Simulation summary

## ZnSnN2 (P-6m2)
r2SCAN+rVV10 results
density: 6.046 g/cm³
mean distance to the nearest neighbour: 1.979 Å
lattice constant a: 3.429 Å
lattice constant c: 5.723 Å
mean distance from the Sn site to its 3 nearest neighbours: 1.979 Å

## YScB2N4 (P4/mmm)
LDA results
density of states within about 0.2 eV of the Fermi level: 0.250 states/eV per atom

## TiGe2O6 (C2)
HSE06 results
computed band gap: 5.82 eV

## GaAl2PAs2 (P3m1)
PBEsol results
lattice constant a: 3.961 Å
lattice constant c: 9.708 Å
density: 3.834 g/cm³
mean distance to the nearest neighbour: 2.407 Å
shortest distance from P to its first shell of neighbours: 2.363 Å
longest distance from P to its first shell of neighbours: 2.402 Å

## CuIn5Se8 (F-43m)
r2SCAN+D4 results
remark: doubtful: it includes the strain energy of another functional's geometry
formation energy: -0.64 eV/atom

## GaIn2BP4 (Pm)
r²SCAN results
remark: doubtful
electron effective mass: 0.38 m_e

## Fe5Co2PdNi2 (P4/mmm), at 6 gigapascals
PBE results
lattice constant a: 2.949 Å
lattice constant c: 13.47 Å
density: 8.799 g/cm³
mean distance to the nearest neighbour: 2.460 Å
shortest distance from Pd to its first shell of neighbours: 2.618 Å
longest distance from Pd to its first shell of neighbours: 2.949 Å

## In3GaSe3S, ultrathin sheet, biaxially strained in plane by -2.4%
PBE results
electron effective mass: 0.22 m_e

## CdZnTe2 (P3m1), +1.6% biaxial strain in the (0001) plane
MACE-MPA-0+D3(BJ) (machine-learned potential) results
volume: 32.5 Å³/atom

## ZnSe2O5 (Pbcn)
PBEsol results
formation energy: -1.00 eV/atom
lab value: formation enthalpy = -888.3 kJ/mol (single crystal, 298.15 K, solution calorimetry)

## Sn4SSe2Te (Pm), at the lattice parameters of Ge4SSe2Te
r2SCAN+rVV10 results
mean distance to the nearest neighbour: 2.689 Å
mean distance from the Sn site to its first shell of neighbours: 2.707 Å

## Na8Tl6Co2O9 (P-3)
PBE+U results
formation energy: -1.21 eV/atom

## TaWMo2Se8 (P-6m2), -0.8% (0001) biaxial strain
PBE+D3(BJ) results
volume: 19.9 Å³/atom

## hcp Mg (P63/mmc), +3% biaxial strain in the (10-10) plane, other dimensions held
PBE results
computed band gap: 0.00 eV
lab value: unstrained Mg (hex, P63/mmc): band gap = 0 eV (a metal, no gap)

## 4H-Ge (P63/mmc), +1.5% biaxial strain in the (10-10) plane
PBEsol results
remark: doubtful: the k-mesh, or the interpolation on it, may be too coarse
lowest optical phonon at the zone centre (negative if imaginary): 47.11 cm⁻¹

## SrCaSn2O6 (P4/mmm)
SevenNet-0 (machine-learned potential) results
elastic constant C44: 66.65 GPa
Poisson's ratio (Hill average): 0.268
longitudinal speed of sound in a polycrystal: 6.650 km/s
transverse speed of sound in a polycrystal: 3.746 km/s
elastic Debye temperature: 518.9 K

## Ir3Al (P-3m1), at the lattice parameters of Co3Al
r²SCAN results
density of states within about 0.4 eV of the Fermi level: 0.478 states/eV per atom

## Au3Cd (Pm-3m)
AM05 results
remark: without LO-TO splitting
highest zone-center phonon: 148 cm-1

## Y3In4N7 (C2/m), at the lattice parameters of Y3Sc4N7
mBJ results
remark: doubtful
hole mass (harmonic mean over directions): 0.723 m_e

## TiO2 (P6422), -2% biaxial strain in the (0001) plane
Buckingham (force field) results
volume: 21.2 Å³/atom
lab value: unstrained TiO2 (P42/mnm): volume = 10.38 Å³/atom (diffraction)

## stannite Cu2HgGeS4 (I-42m), +0.75% biaxial strain in the (001) plane
PBEsol results
lowest optical phonon at the zone centre (negative if imaginary): 44.31 cm⁻¹

## InTe (R3m)
PBE+D3 results
computed band gap: 0.23 eV
lab value: InTe (I4/mcm): band gap = 0.22 eV (polycrystal, optical absorption)

## ZrSiC2 (P63mc), (10-10)-plane biaxial strain: -3%, cell clamped out of plane
PBEsol results
remark: doubtful: the k-points may have missed a band edge, or a crossing of bands
hole mass (harmonic mean over directions): 0.227 m_e

## CdHgSeTe (R3m), uniaxial strain ε = +1% along [0001]
Stillinger-Weber (force field) results
energy relative to the unstrained cell: 0.585 meV/atom
uniaxial stress, positive in tension: 0.608 GPa

## BiMnSnO5 (C2/m)
PBE+U results
formation energy: -1.50 eV/atom

## Ga2AlAs3 (P3m1)
SevenNet-l3i5 (machine-learned potential) results
lowest optical phonon at the zone centre (negative if imaginary): 57.97 cm⁻¹

## RbTlBi2O4 (C2)
PBE+D3(BJ) results
hole mass (harmonic mean over directions): 2.005 m_e

## Ge5Si (Imm2), +1% (001) biaxial strain
Tersoff (force field) results
volume: 22.4 Å³/atom

## PtNiSi (F-43m), at 15 gigapascals
PBE results
computed band gap: 0.00 eV
lab value: PtNiSi (P-62m) at ambient pressure: band gap = 0 eV (metallic, no gap)

## GaAlNAs (P-6m2)
SevenNet-0 (machine-learned potential) results
remark: doubtful: it relaxed to a cell whose proportions differ from the given one's by over 8%; without LO-TO splitting
highest zone-center phonon: 425 cm-1

## 4H-GeC (P63mc), -2% (0001) biaxial strain
PBEsol results
lowest optical phonon at the zone centre (negative if imaginary): 117.1 cm⁻¹

## Sr2HfFeO6 (Fm-3m), +0.8% (001) biaxial strain
SevenNet-0 (machine-learned potential) results
volume: 13.0 Å³/atom